DFT results

NbIrGe (P-6m2, #187) was studied in vdW-DF-cx, where its volume equals 15.5 A^3/atom. In the lab, NbIrGe (Pnma) shows a volume of 15.52 Å³/atom (diffraction).

Within hybrid DFT (HSE06), CdPb2As2 (R-3m) (on the lattice of CdSn2As2) is found to have a calculated electronic band gap of 0.00 eV.

Within HISS+SOC, Sr2CuInO3Te (P4/nmm, #129) is found to have a conduction-band effective mass of 0.27 m0.

CsBaBr3 (R-3c, #167) was studied in PET-OMAD-S (machine-learned potential), where its formation energy from the elements equals -2.12 eV per atom.